{"formula": "KNbO3", "sg": "R-3", "xc": "DFT (r2SCAN)", "static relative permittivity": 11.6, "experimental value": "KNbO3 (Amm2): static permittivity 700 (293 K, approximate value)"}
{"formula": "RuCuNiPt", "sg": "Pmmm", "xc": "HSEsol", "mean atomic volume [Å3/atom]": 12.4}
{"formula": "NbMo4Si", "sg": "Amm2", "case": "-1% uniaxial strain along [001]", "xc": "BEEF-vdW", "DOS near EF (about ±0.2 eV) [states/eV per atom]": 0.853, "E_strain [meV per atom]": 1.124, "axial stress under uniaxial loading (tensile positive) [GPa]": -2.125}
{"formula": "WSi", "sg": "P4/nmm", "case": "uniaxial strain ε = -1% along [100]", "xc": "PET-OMAD-S (machine-learned potential)", "mean atomic volume [Å3/atom]": 13.9}
{"formula": "Al3RhS6", "sg": "R-3", "case": "uniaxial strain ε = +0.8% along [0001]", "xc": "DFT (r2SCAN)", "wavenumber of the lowest-lying optical phonon at the Brillouin zone centre (negative if imaginary) [cm-1]": 155.2, "ε∞ (isotropic average)": 9.602, "mean long-wavelength refractive index": 3.099}
{"formula": "KMg4SbBi2", "sg": "P4/mmm", "xc": "DFT (r2SCAN)", "wavenumber of the lowest-lying optical phonon at the Brillouin zone centre (negative if imaginary) [cm-1]": 42.85}
{"formula": "In2Ba", "sg": "Imma", "case": "+0.75% isotropic strain within the (001) plane", "xc": "WC", "DOS near EF (about ±0.2 eV) [states/eV per atom]": 0.216, "E_strain [meV per atom]": 0.702, "average in-plane stress (σxx + σyy)/2 (tensile > 0) [GPa]": 0.452}
{"formula": "Cs4H4TeSSe2", "sg": "Cm", "xc": "DFT (PBEsol)", "bulk modulus [GPa]": 9}
{"formula": "ZnHgMg2Te4", "sg": "R3m", "xc": "hybrid DFT (HSE06)", "calculated min. direct gap [eV]": 1.361}
{"formula": "NiCoGe4", "sg": "R-3m", "xc": "DFT (PBEsol)", "ΔHf [eV/atom]": -0.23}
{"formula": "Cd3Zn2S4Se", "sg": "R3m", "xc": "DFT (PBEsol)", "ΔHf [eV/atom]": -0.66}
{"formula": "TaFeF6", "sg": "Fm-3m", "xc": "vdW-DF-cx", "magnetization M [μ_B/atom]": 0.38}
{"formula": "CuPdSrGe2", "sg": "I-4m2", "case": "pressure: 16 GPa", "xc": "hybrid DFT (HSE06)", "remark": "without LO-TO splitting", "highest Γ-point phonon frequency [cm-1]": 270}
{"formula": "CaK2Cl4", "sg": "C2/m", "xc": "hybrid DFT (HSE06)", "calculated min. direct gap [eV]": 6.378, "G_VRH [GPa]": 9.56, "polycrystalline Young's modulus (Hill) [GPa]": 24.08, "ν (Hill average)": 0.259, "longitudinal wave velocity of the polycrystalline aggregate [km s⁻¹]": 3.773, "aggregate shear-wave velocity VS [km s⁻¹]": 2.153}
{"formula": "MgSiO3 post-perovskite", "case": "uniaxial strain ε = -1% along [010]", "xc": "DFT (PBEsol)", "mean atomic volume [Å3/atom]": 8.1, "experimental value": "unstrained MgSiO3 (Pbca): volume 10.40 Å³/atom (diffraction)"}
{"formula": "AgPd2Sr2", "sg": "Immm", "case": "shear strain of +0.75% between the [010] and [100] directions", "xc": "HSE03", "calculated energy gap [eV]": 0.00}